We ran PET-MAD-S 1.6 (machine-learned potential) on ScYSe in P4/nmm (lattice fixed to that of YScTe) and found that its Hill-averaged shear modulus G_H is 20.89 GPa, its Young's modulus E in the Hill approximation is 54.50 GPa, its c11 is 64.12 GPa, its c12 is 52.54 GPa, its c13 is 29.72 GPa and its c33 is 68.18 GPa.
We ran PET-OMat-S (machine-learned potential) on Al4Se3S2 in C2/m and found that its average volume per atom is 20.0 Å³ per atom.
We ran hybrid DFT (HSE06) on CdZrSi2O7 in C2 (-3% uniaxial strain along [100]) and found that its cell parameter a is 6.608 angstrom, its cell length b is 8.719 angstrom, its lattice constant c is 4.788 angstrom, its mass density is 4.590 g/cm3, its average nearest-neighbour interatomic distance is 1.716 angstrom and its shortest Cd nearest-neighbour distance is 2.207 angstrom.
We ran rMS-RPBEl on MoTi4Si3 in Cmmm (pressurized to 6 GPa) and found that its computed energy band gap is 0.00 eV.
We ran PET-OMAD-S+D3(BJ) (machine-learned potential) on InS in P-3m1 and found that its average volume per atom is 24.2 Å³ per atom. Measurements on InS (Pnnm) find a volume of 23.29 Å³/atom (diffraction).
When Hf2C3 in Cmcm is calculated with MS-PBEl, the average volume per atom is 11.4 Å³ per atom.
We ran hybrid DFT (HSE06) on Fe7Ge in Fm-3m and found that its computed energy band gap is 0.00 eV.
We ran AM05 on NiPtCoMn in Pmmm (remark: doubtful) and found that its mean Fermi velocity ⟨v_F⟩ is 2.484 10⁵ m/s.
We ran G0W0+BSE on C3H6WN2O6 in P21/m and found that its binding energy of the first direct exciton is 2.972 eV, its spectral position of the lowest-energy bright exciton is 3.799 eV and its refractive index at λ = 589 nm from the Bethe–Salpeter equation is 1.707.
We ran BLYP on AlCu2Pt2Ti3 in Pmm2 and found that its D(E) averaged from about 0.2 eV below to about 0.2 eV above E_F is 0.824 states/eV per atom.
When Fe2Ca2N3 in C2/m is calculated with DFT-LDA, the computed energy band gap is 0.00 eV.
When NiAgCu6 in P2/m (at 2.5 GPa) is calculated with r2SCAN+rVV10, the D(E) averaged from about 0.2 eV below to about 0.2 eV above E_F is 0.341 states/eV per atom.